Compound	Symmetry	System	Method	Remark	Result	experiment
WMo3Se3Te5	P1	neutral Mo-on-Te antisite (site 2 of 5), 24-atom cell	HSE06	-	calculated largest energy gap near the Fermi level 0.750 eV; calculated energy separation between the highest filled and lowest empty states 0.750 eV; net magnetic moment of the simulation cell (spin only) 2 μ_B; largest on-site spin moment 2.140 μ_B	-
ordered Cd₀.₂₅Zn₀.₇₅S₀.₅Se₀.₅	#8	In-on-Cd substitution, 1 in 4	PBEsol	-	calculated largest energy gap near the Fermi level 1.053 eV; calculated energy separation between the highest filled and lowest empty states 0.000 eV	-
Ag3TaSe2Te2	Cmm2	P substituting for Te, 1 in 8	HSE06	-	calculated largest energy gap near the Fermi level 1.866 eV; calculated energy separation between the highest filled and lowest empty states 0.000 eV	-
Cu₂Ba₃Rb₂Sb₂S₁₀	#12	neutral interstitial H atom, 38-atom cell	HSE06	-	calculated largest energy gap near the Fermi level 1.799 eV; calculated energy separation between the highest filled and lowest empty states 0.346 eV; net magnetic moment of the simulation cell (spin only) 1 μ_B; largest on-site spin moment 0.181 μ_B	-
SnSrP₂O₈	#147	neutral O vacancy defect (2-fold site), 36-atom cell	N12	-	calculated largest energy gap near the Fermi level 3.904 eV; calculated energy separation between the highest filled and lowest empty states 3.904 eV	undoped SnSrP2O8 (phase not stated): optical gap = 3.76 eV (UV absorption edge, UV-Vis absorption)
AuCsI₄O₁₂	#5	-	HSE06	-	calculated largest energy gap near the Fermi level 3.674 eV; calculated energy separation between the highest filled and lowest empty states 3.674 eV	band gap = 2.6 eV
huntite-type Al₃YB₄O₁₂	-	Ga-on-B substitution (site 1 of 2), 1 in 8	DD-RSH-CAM	-	calculated largest energy gap near the Fermi level 9.146 eV; calculated energy separation between the highest filled and lowest empty states 9.146 eV	undoped Al3YB4O12 (R32): optical gap = 7.5 eV (ultraviolet transmission cutoff)
MgK₂Cl₂I₂	#139	Te-on-Cl substitution, 1 in 10	SCAN+rVV10	-	calculated largest energy gap near the Fermi level 2.552 eV; calculated energy separation between the highest filled and lowest empty states 0.879 eV	-
TiS₃	#11	Pt-on-Ti substitution, 1 in 8	HISS	-	calculated largest energy gap near the Fermi level 1.546 eV; calculated energy separation between the highest filled and lowest empty states 1.546 eV	undoped TiS3 (P21/m): optical gap = 1.0 eV (rounded literature value)
ordered CdS₀.₇₅Se₀.₂₅	#160	Al-on-Cd substitution (site 1 of 8), 1 in 24	HSE06	doubtful: the cell, or its vacuum, may be too small for this result	calculated largest energy gap near the Fermi level 1.017 eV	-
Nb₂Cu₃O₈	#2	Ca-on-Cu substitution (site 1 of 2), 1 in 6	PBEsol0	not the ground state; doubtful	calculated largest energy gap near the Fermi level 3.612 eV	Nb2Cu3O8 (P-1): band gap = 2.5 eV (film, 145 nm, 295 K, UV-vis absorption edge)
Bi₂Sr₂O₇	#74	-	HSE06	-	calculated largest energy gap near the Fermi level 1.800 eV; calculated energy separation between the highest filled and lowest empty states 1.800 eV	-
ZnMg₅O₆	#115	P-on-O substitution (site 1 of 3), 1 in 12	HSE06	-	calculated largest energy gap near the Fermi level 1.564 eV; calculated energy separation between the highest filled and lowest empty states 1.564 eV; net magnetic moment of the simulation cell (spin only) 1 μ_B; largest on-site spin moment 0.340 μ_B	-
ordered Sn₀.₅Ge₀.₅S₀.₃₇₅Se₀.₆₂₅	#6	Sb-on-Se substitution (site 4 of 5), 1 in 10	HSE06	-	calculated largest energy gap near the Fermi level 0.801 eV; calculated energy separation between the highest filled and lowest empty states 0.000 eV	-
CoAgK₂H₆	#164	neutral native Co interstitial, 30-atom cell	HSE06	-	calculated largest energy gap near the Fermi level 1.346 eV; calculated energy separation between the highest filled and lowest empty states 0.344 eV; net magnetic moment of the simulation cell (spin only) 3 μ_B; largest on-site spin moment 1.454 μ_B	-
Co₃CrMg₂S₈	#166	Zn-on-Co substitution, 1 in 6	r2SCAN	not the ground state; doubtful: the moment doesn't fit the electron count, so bands are partly filled on this k-mesh	calculated largest energy gap near the Fermi level 0.721 eV; calculated energy separation between the highest filled and lowest empty states 0.000 eV	-
ordered Mg₀.₂₅Cd₀.₇₅Te	#8	-	r2SCAN	-	calculated largest energy gap near the Fermi level 1.577 eV; calculated energy separation between the highest filled and lowest empty states 1.577 eV	-
SnTiBa₂O₆	#25	-	HSE06	-	calculated largest energy gap near the Fermi level 3.746 eV; calculated energy separation between the highest filled and lowest empty states 3.746 eV	-
HgCu₂SiS₃Te	#8	-	HSE06	-	calculated largest energy gap near the Fermi level 1.242 eV; calculated energy separation between the highest filled and lowest empty states 1.242 eV	-
GeSiN₂O	#25	-	r2SCAN	-	calculated largest energy gap near the Fermi level 4.349 eV; calculated energy separation between the highest filled and lowest empty states 4.349 eV	-
MgSnO2	Fmm2	neutral O vacancy (site 1 of 2), 36-atom cell	HSE06	-	calculated largest energy gap near the Fermi level 2.169 eV; calculated energy separation between the highest filled and lowest empty states 2.169 eV	-
Ca₂GeP₂	#36	neutral antisite Ca on the Ge sublattice, 30-atom cell	HSE06	-	calculated largest energy gap near the Fermi level 0.816 eV; calculated energy separation between the highest filled and lowest empty states 0.816 eV	-
Cd3HgSe4	Pm	neutral Se vacancy (site 1 of 4), 32-atom cell	BEEF-vdW	-	calculated largest energy gap near the Fermi level 0.969 eV; calculated energy separation between the highest filled and lowest empty states 0.969 eV	-
CaP₂N₄	#9	Sb-on-P substitution (site 2 of 2), 1 in 8	DD-RSH-CAM	-	calculated largest energy gap near the Fermi level 4.860 eV; calculated energy separation between the highest filled and lowest empty states 4.860 eV	-
Hg₂CdTe₃	#25	Se-on-Te substitution (site 2 of 4), 1 in 12	HISS+SOC	-	calculated largest energy gap near the Fermi level 0.412 eV; calculated energy separation between the highest filled and lowest empty states 0.412 eV	-
NiTa2O6	P42/mnm	-	B3LYP	-	calculated largest energy gap near the Fermi level 4.442 eV; calculated energy separation between the highest filled and lowest empty states 4.442 eV; largest on-site spin moment 1.734 μ_B	ordered moment = 1.6 μB (for Ni, 1.5 K, neutron powder diffraction)
kaliochalcite (KH₃Cu₂S₂O₁₀)	-	neutral native Cu interstitial, 36-atom cell	HSE06	-	calculated largest energy gap near the Fermi level 2.119 eV; calculated energy separation between the highest filled and lowest empty states 0.355 eV; net magnetic moment of the simulation cell (spin only) 3 μ_B; largest on-site spin moment 0.780 μ_B	-
AuCl	#141	I-on-Cl substitution, 25% I	HSE06	-	calculated largest energy gap near the Fermi level 3.362 eV; calculated energy separation between the highest filled and lowest empty states 3.362 eV	-
tetradymite-type Sb₂SeTe₂	#166	Ga-on-Sb substitution, 1 in 14	PBEsol+D3(BJ)	-	calculated largest energy gap near the Fermi level 0.309 eV; calculated energy separation between the highest filled and lowest empty states 0.309 eV	undoped Sb2SeTe2 (R-3m): band gap = 0.34 eV (296 K, optical transmission)
Na₂Ge₃P₃	#2	Ca-on-Na substitution (12-fold site), 1 in 8	HSE06	doubtful: the cell isn't fully relaxed	calculated largest energy gap near the Fermi level 1.567 eV; calculated energy separation between the highest filled and lowest empty states 0.000 eV	-
SnW₂S₄Se₂	-	two-dimensional crystal	PBE0@PBE	-	calculated largest energy gap near the Fermi level 1.931 eV; calculated energy separation between the highest filled and lowest empty states 1.931 eV	-
NaAg3HfS4	P-43m	neutral Hf vacancy, 36-atom cell	r2SCAN	doubtful: the moment doesn't fit the electron count, so bands are partly filled on this k-mesh	calculated largest energy gap near the Fermi level 1.536 eV; calculated energy separation between the highest filled and lowest empty states 0.000 eV	-